compound	space group	method	remark	result	measured
CuNbO3F	P-1	r2SCAN+U	-	maximum local moment m_max 0.73 Bohr magnetons; saturation magnetisation μ_0M_s 0.00 T; ferromagnetic stabilization energy relative to the lowest competing magnetic order -2 meV per magnetic atom	-
ScZr2Bi	I-4	r²SCAN	the magnetic order is undecided	maximum local moment m_max 0.18 Bohr magnetons; saturation magnetisation μ_0M_s 0.05 T; magnitude of the spin polarisation P at the Fermi energy 22 %; ferromagnetic stabilization energy relative to the lowest competing magnetic order 2 meV per magnetic atom	-
Be31CoO32	Fmm2	r2SCAN0	the magnetic order is undecided	maximum local moment m_max 2.45 Bohr magnetons; saturation magnetisation μ_0M_s 0.08 T	-
TaCo6Al5	Cmmm	r²SCAN	-	maximum local moment m_max 0.88 Bohr magnetons; saturation magnetisation μ_0M_s 0.00 T; magnitude of the spin polarisation P at the Fermi energy 0.00 %; ferromagnetic stabilization energy relative to the lowest competing magnetic order -11 meV per magnetic atom	-
Zr7VMo8O32	C2	r2SCAN+U	-	maximum local moment m_max 1.28 Bohr magnetons; saturation magnetisation μ_0M_s 0.39 T; ferromagnetic stabilization energy relative to the lowest competing magnetic order 4 meV per magnetic atom	-
Ti3TaIn2	P4/mmm	r2SCAN+rVV10	the magnetic order is undecided	maximum local moment m_max 0.50 Bohr magnetons; saturation magnetisation μ_0M_s 0.00 T; magnitude of the spin polarisation P at the Fermi energy 0.00 %; ferromagnetic stabilization energy relative to the lowest competing magnetic order -3 meV per magnetic atom	-
Ni3Fe2(SeO3)6·2H2O	P-1	r2SCAN+U+rVV10	-	maximum local moment m_max 3.95 Bohr magnetons; saturation magnetisation μ_0M_s 0.00 T; ferromagnetic stabilization energy relative to the lowest competing magnetic order -18 meV per magnetic atom	-
ferberite (ferrous tungstate)	-	HSE06	-	maximum local moment m_max 3.47 Bohr magnetons; saturation magnetisation μ_0M_s 0.00 T; ferromagnetic stabilization energy relative to the lowest competing magnetic order -5 meV per magnetic atom	ordered moment 4.75 μB (for Fe, at 30 K, by neutron diffraction, on a powder)
FeAl7W8O32	Cm	r2SCAN+U	the magnetic order is undecided	maximum local moment m_max 3.96 Bohr magnetons; saturation magnetisation μ_0M_s 0.12 T; ferromagnetic stabilization energy relative to the lowest competing magnetic order 0.0 meV per magnetic atom	-
Sc6Ga2O	Fm-3m	r²SCAN	-	maximum local moment m_max 0.28 Bohr magnetons; saturation magnetisation μ_0M_s 0.26 T; magnitude of the spin polarisation P at the Fermi energy 71 %; ferromagnetic stabilization energy relative to the lowest competing magnetic order 5 meV per magnetic atom	-
Ag8Bi7CrF32	C2/m	r2SCAN0	the magnetic order is undecided	maximum local moment m_max 2.46 Bohr magnetons; saturation magnetisation μ_0M_s 0.05 T	-
La4PtCu3	Pmm2	r²SCAN	the magnetic order is undecided	maximum local moment m_max 0.05 Bohr magnetons; saturation magnetisation μ_0M_s 0.02 T; magnitude of the spin polarisation P at the Fermi energy 3 %	-
Cr2Co21B6	Fm-3m	r²SCAN	-	maximum local moment m_max 2.50 Bohr magnetons; saturation magnetisation μ_0M_s 0.98 T; magnitude of the spin polarisation P at the Fermi energy 55 %; ferromagnetic stabilization energy relative to the lowest competing magnetic order -7 meV per magnetic atom	-
Th4C2O	R-3m	r²SCAN	-	maximum local moment m_max 0.08 Bohr magnetons; saturation magnetisation μ_0M_s 0.00 T; magnitude of the spin polarisation P at the Fermi energy 0.00 %	-
Y3PdSi2	Pnma	r²SCAN	the magnetic order is undecided	maximum local moment m_max 0.10 Bohr magnetons; saturation magnetisation μ_0M_s 0.07 T; magnitude of the spin polarisation P at the Fermi energy 4 %	-
CuBe31O32	Fmm2	r²SCAN	the magnetic order is undecided	maximum local moment m_max 0.67 Bohr magnetons; saturation magnetisation μ_0M_s 0.03 T; ferromagnetic stabilization energy relative to the lowest competing magnetic order 0.0 meV per magnetic atom	-